Simulation summary

1. triclinic SnPbGe₂Si₈ in P1, No. 1: DFT-r2SCAN formation enthalpy 0.11 eV atom⁻¹
2. Ga3BP3Sb in Amm2, on the lattice of Al3BP3Sb: DFT-HSE06 calculated minimum direct energy gap 1.522 eV
3. trigonal ordered In₀.₅Al₀.₅As₀.₂₅Sb₀.₇₅ in P3m1, No. 156: PET-OMAD-S (machine-learned potential) cell volume per atom 30.1 Å^3/atom
4. Mg3Cd in Pm-3m: DFT-r2SCAN electron-phonon coupling parameter 0.332, electron mean free path λ (300 K) 18.49 nm
5. tetragonal SrNbNO₂ in I4cm, No. 108: r2SCAN+rVV10 cell volume per atom 13.2 Å^3/atom
6. monoclinic ordered Cd₂Sn₀.₅Ge₀.₅O₄ in C2/m, No. 12: HSE12 (remark: without LO-TO splitting) highest Γ-point phonon frequency 662 cm⁻¹
7. perovskite LaLuO₃, biaxial ε∥ = +2%, (001) plane: DFT-HSE06 calculated electronic band gap 6.29 eV; vs measured: unstrained LaLuO3 (perovskite, Pnma): optical gap = 5.6 eV
8. trigonal NbWS₃Se in P3m1, No. 156: HSE06+D3(BJ) (remark: without LO-TO splitting) highest Γ-point phonon frequency 445 cm⁻¹
9. rhombohedral Pb₇SSe₅Te in R3m, No. 160: HISS calculated electronic band gap 0.83 eV
10. rhombohedral ordered Si₀.₅Ge₀.₅ in R-3m, No. 166: DFT-HSE06 cell volume per atom 21.5 Å^3/atom
11. CsSbBr6 in R-3, on the lattice of CsSbCl6: DFT-PBEsol calculated electronic band gap 0.79 eV
12. orthorhombic MgV₂O₅ in Cmcm, No. 63: r2SCAN+rVV10 magnetic moment per atom 0.25 μ_B/atom
13. rhombohedral Y₂Pt₃Si in R-3m, No. 166, lattice parameters set to Y₂Rh₃Si values: DFT-HSE06 calculated electronic band gap 0.00 eV
14. MoRhNi in P63/mmc: PET-OMat-S (machine-learned potential) cell volume per atom 13.5 Å^3/atom
15. orthorhombic ordered Nb₀.₅Ta₀.₅Mo₂ in Cmmm, No. 65: DFT-HSE06 cell volume per atom 16.1 Å^3/atom
16. half-Heusler HfIrAs: r2SCAN+D3(BJ) cell volume per atom 18.7 Å^3/atom
17. weberite-type La₃TaO₇, -3% strain along [010], no Poisson relaxation: r2SCAN0+SOC calculated electronic band gap 5.90 eV; vs measured: unstrained La3TaO7 (orthorhombic weberite, Cmcm): band gap = 4.6 eV
18. tetragonal Zn₂GeO₄ in I-42m, No. 121: MACE-MPA-0 (machine-learned potential) cell volume per atom 13.7 Å^3/atom; vs measured: Zn2GeO4 (R-3): volume = 13.41 Å³/atom (diffraction)
19. cubic ZrAgAu₄ in F-43m, No. 216: vdW-DF-C09 density of states N(E) averaged over approximately EF ± 0.2 eV 0.601 states/eV per atom
20. tetragonal RbCsMgBrCl₃ in I4mm, No. 107, biaxial ε∥ = +3%, (001) plane: WC cell volume per atom 32.2 Å^3/atom
21. tetragonal W₂B in I4/mcm, No. 140, biaxial ε∥ = +1.5%, (110) plane: OFR2 cell volume per atom 12.4 Å^3/atom; vs measured: unstrained W2B (I4/mcm): volume = 12.26 Å³/atom (diffraction)
22. SrCu2O3 in Cmmm: PBEsol+SOC density of states N(E) averaged over approximately EF ± 0.2 eV 0.312 states/eV per atom
23. hexagonal Cu₆GaGe in P-6m2, No. 187: DFT-HSE06 formation enthalpy -0.08 eV atom⁻¹
24. cubic HfIrAuIn in F-43m, No. 216: AM05 formation enthalpy -0.44 eV atom⁻¹
25. pyrochlore Lu₂V₂O₇: DFT-HSE06 cell volume per atom 11.0 Å^3/atom
26. rhombohedral GdGa₃O₆ in R3, No. 146, +2.4% strain along [0001], no Poisson relaxation: DFT-HSE06 calculated electronic band gap 4.34 eV
27. cubic Al₂ScZn in F-43m, No. 216: vdW-DF3-opt2 density of states N(E) averaged over approximately EF ± 0.2 eV 0.698 states/eV per atom
28. orthorhombic ZrAu in Cmcm, No. 63, lattice parameters set to ZrRh values: DFT-r2SCAN density of states N(E) averaged over approximately EF ± 0.2 eV 0.880 states/eV per atom, Fermi-surface average of vF 2.908 10⁵ m/s, direction-averaged Drude plasma frequency 3.982 eV, direction-averaged ρλ 11.56 10⁻¹⁶ Ω m²
29. rhombohedral ordered Zn₀.₅Cd₀.₅SnO₃ in R3, No. 146: r2SCAN+D3(BJ) harmonic mean of the directional hole effective masses 2.101 m_e, max. Γ phonon freq. (computed cell) 716.7 cm⁻¹, mixing energy relative to ZnSnO₃ and CdSnO₃ in the R3c structure 15.76 meV per atom
30. CsKLi2ZrS4 in P2: WC calculated minimum direct energy gap 2.978 eV
31. MoPd6Al in P4/mmm: PET-OMat-S (machine-learned potential) lowest zone-center optical phonon frequency (negative if imaginary) 96.76 cm⁻¹
32. tetragonal CuGa₃P₂Se₂ in P-4m2, No. 115, lattice parameters set to CuAl₃P₂Se₂ values: HLE17 calculated electronic band gap 0.96 eV